Simulation summary

According to PBE0@PBE, CdSnF₆ in R3̄, no. 148 has a calculated band gap Eg of 6.88 eV.
At the RPBE level, layered LiCoO₂ in R3̄m, no. 166 (-0.75% equibiaxial strain in (0001)) shows a calculated band gap Eg of 0.92 eV.
According to PBE0@PBE, K4I3F in Pm-3m has a calculated band gap Eg of 6.04 eV.
According to GW (G₀W₀@PBEsol), BeS in F4̄3m, no. 216 (using the BeSe cell parameters) has a calculated band gap Eg of 4.70 eV. When unstrained BeS (F-43m) is measured, the band gap is 5.5 eV.
According to HSE, antifluorite K₂Te ((001) in-plane biaxial strain of +2%, no out-of-plane cell relaxation) has a calculated band gap Eg of 2.78 eV.
According to GGA-PBEsol, antifluorite Rb₂O in Fm3̄m, no. 225 has a calculated band gap Eg of 1.49 eV.
At the MS2 level, ZrAu₂In in Fm3̄m, no. 225 (using the ZrCu₂In cell parameters) shows a calculated band gap Eg of 0.00 eV.
At the HSE06@PBE level, α-quartz SiO₂ (+1.2% uniaxial strain parallel to [0001]) shows a calculated band gap Eg of 7.64 eV. Experiment gives unstrained SiO2 (quartz, P3121) a band gap of 9.0 eV (approximate).
According to r²SCAN+D3(BJ), LiBGeSe₄ in I4̄, no. 82 has a calculated band gap Eg of 2.14 eV.
According to GW (G₀W₀@PBE), α-LiGaO2 in R-3m (on the lattice of LiRhO2) has a calculated band gap Eg of 4.95 eV. When unstrained LiGaO2 (orthorhombic, Pna21) is measured, the band gap is 5.6 eV.
At the PBE0 level, InI in Cmcm, no. 63 (at p = 2 GPa) shows a calculated band gap Eg of 1.53 eV.
At the RPBE level, antifluorite Mg₂Si (+3% uniaxial strain parallel to [111]) shows a calculated band gap Eg of 0.15 eV. Experimentally, unstrained Mg2Si (cubic, Fm-3m) has a band gap of 0.77 eV.
According to PBE+D3(BJ), dolomite-type MgCdC2O6 in R-3 has a calculated band gap Eg of 3.82 eV.
At the GGA-PBEsol level, NiSi2 in Fm-3m (at 15 GPa) shows a calculated band gap Eg of 0.00 eV.
According to rSCAN, rock-salt CaS in Fm-3m has a calculated band gap Eg of 2.73 eV. Measurements on it find a band gap of 4.5 eV.
At the GW (G₀W₀@PBE) level, cubic BAs (at p = 12 GPa) shows a calculated band gap Eg of 1.70 eV. Experiment gives BAs (cubic (zinc blende), F-43m) at ambient pressure a band gap of 1.82 eV (single crystal, 300 K, UV-visible absorption).
According to PBE0, defect chalcopyrite CdIn2Se4 in I-4 has a calculated band gap Eg of 2.47 eV. Measurements on it find a band gap of 1.3 eV (β, indirect, absorption edge).
According to PW91, CsCdH₃ in Pm3̄m, no. 221 has a calculated band gap Eg of 0.00 eV.
At the HSE level, CdTe (-1.5% equibiaxial strain in (110)) shows a calculated band gap Eg of 1.31 eV. Experiment gives unstrained CdTe (cubic, F-43m) a band gap of 1.45 eV.
According to GGA-PBEsol, PbHgO₂ in R3̄m, no. 166 has a calculated band gap Eg of 1.07 eV.
According to r²SCAN, zinc-blende CdS (at p = 2 GPa) has a calculated band gap Eg of 1.58 eV. As measured, CdS (F-43m) at ambient pressure has a band gap of 2.5 eV.
At the GGA-PBE level, RuZr₃N₄ in I4/mmm, no. 139 (using the HfZr₃N₄ cell parameters) shows a calculated band gap Eg of 0.00 eV.
At the SCAN level, B11 TiAu in P4/nmm shows a calculated band gap Eg of 0.00 eV.
According to HSE06@PBE, BaAlGeH in P3m1, no. 156 (-1% equibiaxial strain in (0001)) has a calculated band gap Eg of 1.25 eV.
According to MS2, Ta6SnSb in Pm-3 has a calculated band gap Eg of 0.00 eV.
According to GW (G₀W₀@PBE), GeSi3 in P3m1 (-0.5% uniaxial strain along [0001]) has a calculated band gap Eg of 0.82 eV.
According to HSE06+D3(BJ), zinc-blende ZnSe in F-43m has a calculated band gap Eg of 2.43 eV. When it is measured, the band gap is 2.7 eV (bulk).
At the revPBE+SOC level, TiNbMoAl5 in P4/mmm shows a calculated band gap Eg of 0.00 eV.
At the HSE06@PBE level, MgGeN₂ in P3m1, no. 156 (-0.75% equibiaxial strain in (0001)) shows a calculated band gap Eg of 1.55 eV. As measured, MgGeN2 (Pna21) has a band gap of 4.28 eV (film, optical transmittance).
At the GGA-PBE level, Hf2Al in I4/mcm shows a calculated band gap Eg of 0.00 eV.
At the GGA-PBEsol level, HfWC in P3m1 shows a calculated band gap Eg of 0.00 eV.
At the GGA-PBEsol level, ordered Mg₀.₅Zn₀.₅O in I4₁/amd, no. 141 shows a calculated band gap Eg of 1.92 eV. Experiment gives Mg0.5Zn0.5O (alloy) a band gap of 4.5 eV (film, metastable solid solution).